At the PBE level, ordered Hf0.5Zr0.5SnSe4 (space group C2/m) shows a density of states within about 0.4 eV of the Fermi energy of 0.269 states/eV per atom and an enthalpy of mixing ΔH_mix from the Imma end members ZrSnSe4 and HfSnSe4 of 0.111 meV atom⁻¹.
At the PBE level, V_C[0] in Ti2CN (space group R-3m) (supercell of 28 atoms) shows a density of states within about 0.4 eV of the Fermi energy of 0.319 states/eV per atom.
According to LDA, hafnium molybdenum nitride (Hf3MoN4) (space group Pmn21) has a density of states within about 0.4 eV of the Fermi energy of 0.384 states/eV per atom.
At the PBEsol level, V_B[0] in YNi2B2C (space group I4/mmm) (supercell of 30 atoms) shows a density of states within about 0.4 eV of the Fermi energy of 0.323 states/eV per atom.
According to optB88-vdW, titanium hafnium niobium carbide (TiHf3NbC5) (space group Cm) has a density of states within about 0.4 eV of the Fermi energy of 0.220 states/eV per atom.
According to r2SCAN, V_Cu[0] in theta-Al2Cu (supercell of 24 atoms) has a density of states within about 0.4 eV of the Fermi energy of 0.344 states/eV per atom.
Experiment gives Co (Fm-3m) a Young's modulus of 199.7 GPa (β (fcc), 298 K), a C11 of 225 GPa (298 K) and a C12 of 160 GPa (298 K). Experiment gives Co (P63/mmc) a shear modulus of 80 GPa (298 K). At the r2SCAN level, fcc Co shows a density of states within about 0.4 eV of the Fermi energy of 0.704 states/eV per atom, a spin polarization around the Fermi energy of -66.33 %, a modulus of rigidity (Hill average) of 108.8 GPa, a Hill-averaged Young's modulus of 279.4 GPa, an elastic stiffness coefficient c11 of 288.8 GPa and an elastic stiffness coefficient c12 of 179.1 GPa.
At the r2SCAN+rVV10 level, Pt_Co (site 2 of 2) in cobalt nickel silicide (Co4NiSi10) (space group C2/m) (25% Pt-doped) shows a density of states within about 0.4 eV of the Fermi energy of 0.208 states/eV per atom.
At the PW91 level, Au_Ga in strontium gallium aluminum silicide (SrGaAl2Si) (space group P-3m1) (1 out of 8) shows a density of states within about 0.4 eV of the Fermi energy of 0.335 states/eV per atom.
According to LDA, Ge substituting for Al in TiCuAl4 (space group I4/mmm) (25% Ge) (remark: doubtful) has a density of states within about 0.4 eV of the Fermi energy of 0.417 states/eV per atom.
According to RPBE, V_Si[0] in yttrium nickel silicide (YNi2Si2) (space group I4/mmm) (supercell of 25 atoms) has a density of states within about 0.4 eV of the Fermi energy of 0.644 states/eV per atom.
At the PBEsol level, a neutral La vacancy in LaCo2C2 (space group I4/mmm) (25-atom cell) shows a density of states within about 0.4 eV of the Fermi energy of 0.383 states/eV per atom.
At the r2SCAN+rVV10 level, O_N in VTiCN (space group R3m) (14.3% O-doped) shows a density of states within about 0.4 eV of the Fermi energy of 0.417 states/eV per atom.
As measured, LaCrGe3 (P63/mmc) has an ordered moment of 1.22 μB (for Cr, by neutron diffraction). At the PBEsol level, LaCrGe3 (space group P63/mmc) shows a density of states within about 0.4 eV of the Fermi energy of 0.420 states/eV per atom, a spin polarization around the Fermi energy of -12.36 % and a max. atomic spin moment ms of 1.476 μ_B.
At the optB86b-vdW level, Cd_In in fcc In (1 out of 27) shows a density of states within about 0.4 eV of the Fermi energy of 0.450 states/eV per atom.
At the PBE level, intermetallic AuTlGa (space group Imma) shows a density of states within about 0.4 eV of the Fermi energy of 0.338 states/eV per atom.